How well do first-principles methods describe SrCd2As2 (P-3m1)?

Lattice constant c
- expt.: 7.42 Å
- calculated, HSE: 7.449 Å
- calculated, GGA-PBE: 7.484 Å
- calculated, GGA-PBEsol: 7.341 Å
- calculated, r²SCAN: 7.456 Å

Lattice constant a
- expt.: 4.46 Å
- calculated, GGA-PBE: 4.516 Å
- calculated, HSE: 4.482 Å
- calculated, GGA-PBEsol: 4.441 Å
- calculated, r²SCAN: 4.483 Å